Simulation summary

Task: estimate the vdW-DF-cx result for ordered ZnTe₀.₇₅Se₀.₂₅ (P4̄3m).
Answer: theoretical electronic band gap 1.09 eV

Task: estimate the r²SCAN result for inverse perovskite Sc₃InC (remark: without LO-TO splitting).
Answer: highest phonon wavenumber at q = 0 (without LO–TO splitting) 454 cm⁻¹

Task: estimate the GGA-PBE result for B2 AuZn (Pm3̄m) (at 10 GPa).
Answer: density of states within about 0.2 eV of the Fermi energy 0.227 states/eV per atom and mean Fermi velocity ⟨vF⟩ 15.09 10⁵ m/s

Q: What does LDA give for GaAl₂N₃ (P3m1) (-1% biaxial strain in the (0001) plane)?
A: The theoretical electronic band gap is 2.95 eV.
Experiment gives GaAl2N3 (alloy, P63mc) a band gap of 4.87 eV (film, optical transmittance and reflectance).

Q: What does WC give for rock-salt CaO?
A: The theoretical minimum vertical band gap is 3.924 eV.
In experiments on it, the smallest direct gap is 6.88 eV (NaCl type, single crystal, 2 K, direct gap at X point).

Q: What does GGA-PBEsol give for ordered AlP₀.₅Sb₀.₅ (P4̄m2) (-1.2% uniaxial strain along [110])?
A: The theoretical minimum vertical band gap is 0.486 eV.

Task: estimate the GGA-PBEsol result for Zr₃Al (Pm3̄m) (at 6 GPa).
Answer: density of states within about 0.2 eV of the Fermi energy 0.679 states/eV per atom, mean Fermi velocity ⟨vF⟩ 3.688 10⁵ m/s, Drude ħω_p (rms average over x, y and z) 4.003 eV and direction-averaged ρλ 13.97 10⁻¹⁶ Ω m²

Q: What does GGA-PBEsol give for ordered In₀.₅Al₀.₅P (P3m1) (+1.6% biaxial strain in the (0001) plane)?
A: The elastic modulus C13 is 35.56 GPa, the elastic modulus C33 is 141.7 GPa, the elastic modulus C44 is 30.81 GPa, the ΔE vs. the undeformed cell is 5.689 meV per atom, the average in-plane stress (tensile positive) is 2.449 GPa and the Poisson's ratio (Voigt–Reuss–Hill average) is 0.272.

Task: estimate the PET-OMAD-S (machine-learned potential) result for NiCuAl (Imm2).
Answer: bulk modulus 152 GPa

Q: What does GGA-PBEsol give for bcc Nb (-3% uniaxial strain along [110])?
A: The density of states within about 0.2 eV of the Fermi energy is 1.446 states/eV per atom, the mean Fermi velocity ⟨vF⟩ is 5.780 10⁵ m/s, the Drude ħω_p (rms average over x, y and z) is 9.443 eV, the direction-averaged ρλ is 3.817 10⁻¹⁶ Ω m² and the uniaxial normal stress (compression negative) is -1.700 GPa.
Experiment gives unstrained Nb (Im-3m) a plasma energy of 7.21 eV (from infrared Drude fit, optical) and a product of resistivity and mean free path of 3.72 10⁻¹⁶ Ω m² (the material constant of Mayadas et al.).

Task: estimate the rev-vdW-DF2 result for Co2ScSi2 (I4/mmm).
Answer: density of states within about 0.2 eV of the Fermi energy 0.512 states/eV per atom

Q: What does GGA-PBE give for B₂NP (P3m1) (+1.5% biaxial strain in the (0001) plane)?
A: The mh* (harmonic average over directions) is 0.337 mₑ, the ΔE vs. the undeformed cell is 5.818 meV per atom and the average in-plane stress (tensile positive) is 7.440 GPa.

Task: estimate the LDA result for cubic Li3Bi (Fm-3m).
Answer: mean atomic volume 17.5 A^3/atom

Q: What does SevenNet-0 (machine-learned potential) give for ZrRuPtSi₂ (I4̄m2)?
A: The elastic modulus C44 is 4.81 GPa and the Poisson's ratio (Voigt–Reuss–Hill average) is 0.454.

Q: What does GGA-PBEsol give for L10 PdAu?
A: The maximum zone-centre phonon frequency ω_max of the modelled cell is 194.3 cm⁻¹ and the ΔE_mix vs. Fm3̄m Pd and Fm3̄m Au is -78.39 meV per atom.

Q: What does GGA-PBEsol give for ordered InP₀.₅Sb₀.₅ (R3̄m)?
A: The direction-averaged ρλ is 10.97 10⁻¹⁶ Ω m², the basal-plane ρλ is 10.56 10⁻¹⁶ Ω m², the ρλ along the c-axis is 11.90 10⁻¹⁶ Ω m², the Poisson's ratio (Voigt–Reuss–Hill average) is 0.349, the aggregate compressional wave velocity VP is 3.789 km s⁻¹ and the transverse wave speed cT in a polycrystalline solid is 1.826 km s⁻¹.

Q: What does GGA-PBEsol give for hexagonal MgB₂ (-1.6% uniaxial strain along [0001])?
A: The mean atomic volume is 9.3 A^3/atom.
Experimentally, unstrained MgB2 (P6/mmm) has a volume of 9.68 Å³/atom (diffraction).

Q: What does r²SCAN give for hcp Zn (P6₃/mmc)?
A: The electron-phonon resistivity at 300 K is 5.6 μΩ cm.
Measurements on it find a resistivity of 6.1 μΩ cm (hcp, 293 K).

Task: estimate the HSE06@PBE result for MgSe₂ (Pa3̄) (on the lattice of MgTe2).
Answer: theoretical electronic band gap 2.27 eV

Task: estimate the r²SCAN result for C15 LaRh2 (Fd-3m).
Answer: mean atomic volume 18.7 A^3/atom
Experimentally, it has a volume of 18.63 Å³/atom (diffraction).

Q: What does GGA-PBEsol give for AlB₂N₂P (P3m1) (+1.5% biaxial strain in the (0001) plane)?
A: The mean atomic volume is 9.7 A^3/atom.

Q: What does WC give for rutile-type IrO₂?
A: The density of states within about 0.2 eV of the Fermi energy is 0.477 states/eV per atom.

Q: What does r²SCAN give for AuAg₂In (P3m1)?
A: The lowest optical phonon frequency at Γ (imaginary shown as negative) is 43.55 cm⁻¹, the phonon-limited basal-plane resistivity at room temperature is 8.815 μΩ cm, the e-ph resistivity at room temperature (I ∥ c) is 7.206 μΩ cm, the electron-phonon interaction constant lambda is 0.342 and the electron mean free path at room temperature is 16.68 nm.

Q: What does GGA-PBE give for rock-salt ScP?
A: The density of states within about 0.2 eV of the Fermi energy is 0.127 states/eV per atom.